- C12H16NiO2Se8 [P-1]: TM (remark: doubtful: it includes the strain energy of another functional's geometry) formation energy -0.03 eV per atom
- orthorhombic MgHfTiO<sub>5</sub> [Cmc2<sub>1</sub>]: DFT (PBEsol) volume 12.2 Å³ per atom
- tetragonal SrGaAlS<sub>4</sub> [P4/nbm]: r2SCAN meta-GGA hole effective mass (harmonic mean over directions) 0.905 m_e
- monoclinic Mg<sub>2</sub>ZnHgSe<sub>4</sub> [Cm], uniaxial strain ∥ [100]: +2%: DFT (PBEsol) strain energy per atom 1.900 meV per atom, uniaxial stress (tension positive) 1.210 GPa
- rhombohedral Pb<sub>3</sub>Hg<sub>2</sub>S<sub>4</sub>Te [R3m], under an applied pressure of 2 GPa: DFT (PBEsol) volume 24.0 Å³ per atom
- rhombohedral Y<sub>6</sub>IrO<sub>12</sub> [R-3], uniaxial strain ∥ [0001]: +4.5%: optPBE-vdW calculated band gap E<sub>g</sub> 0.47 eV
- trigonal Mn<sub>2</sub>FeNi<sub>9</sub> [P-3m1]: r2SCAN+rVV10 formation energy -0.20 eV per atom
- cubic HfPdPtAl [F-43m]: HSE06 hybrid DFT calculated band gap E<sub>g</sub> 0.00 eV
- C6H4S4 [P21/c], at 4.5 GPa: HSE06+D3(BJ) m<sub>e</sub>* 0.97 m_e
- orthorhombic K<sub>4</sub>Au<sub>2</sub>PBi [Amm2], uniaxial strain ∥ [100]: -2%: PET-OMAD-S (machine-learned potential) volume 31.0 Å³ per atom
- orthorhombic In<sub>5</sub>AlAs<sub>4</sub>Sb<sub>2</sub> [Pmm2], +1.8% [010]/[100] shear strain: r2SCAN meta-GGA strain energy per atom 0.570 meV per atom, shear stress 0.343 GPa
- trigonal Fe<sub>7</sub>GaAl<sub>4</sub> [P-3m1]: DFT (PBEsol) formation energy -0.23 eV per atom
- Ni3AuCu2Sn2 [Amm2], +2% uniaxial strain along [001]: DFT (PBEsol) volume 14.0 Å³ per atom
- tetragonal In<sub>2</sub>PBi [I-42d]: SCAN+rVV10 (remark: doubtful: it includes the strain energy of another functional's geometry) formation energy -0.14 eV per atom
- tetragonal Co<sub>2</sub>NiIn [P4/mmm]: HSEsol volume 13.2 Å³ per atom
- cubic Mo<sub>3</sub>Fe [Pm-3n]: BEEF-vdW (remark: without LO-TO splitting) top zone-centre optical mode 286 cm⁻¹
- rhombohedral CdPbF<sub>6</sub> [R-3]: DSH calculated band gap E<sub>g</sub> 5.51 eV
- hexagonal CaGa<sub>2</sub>Bi<sub>2</sub> [P6<sub>3</sub>/mmc]: DFT (PBEsol) lowest zone-centre optic mode frequency (negative when imaginary) 27.37 cm⁻¹
- orthorhombic AgAuAl [Cmcm]: EAM (force field) (remark: doubtful: it relaxed to a cell whose proportions differ from the given one's by over 8%) volume 17.3 Å³ per atom
- monoclinic C<sub>7</sub>H<sub>5</sub>BrO<sub>2</sub> [P2<sub>1</sub>]: rVV10 (remark: doubtful) hole effective mass (harmonic mean over directions) 2.337 m_e
- orthorhombic TlSbF<sub>8</sub> [Amm2]: DFT (PBEsol) median optical transition energy 8.736 eV
- monoclinic C<sub>6</sub>H<sub>6</sub>O<sub>4</sub> [P2<sub>1</sub>], under an applied pressure of 2 GPa: r2SCAN+D3(BJ) m<sub>e</sub>* 1.97 m_e
- NbZrInC [P-3m1]: DFT (PBEsol) lowest zone-centre optic mode frequency (negative when imaginary) 66.65 cm⁻¹
- scheelite-type lead tungstate, +1% strain along [001], no Poisson relaxation: HSE06 hybrid DFT calculated band gap E<sub>g</sub> 4.58 eV [experiment: unstrained PbWO4 (I41/a): optical gap = 4.2 eV (room-temperature reflectance maximum)]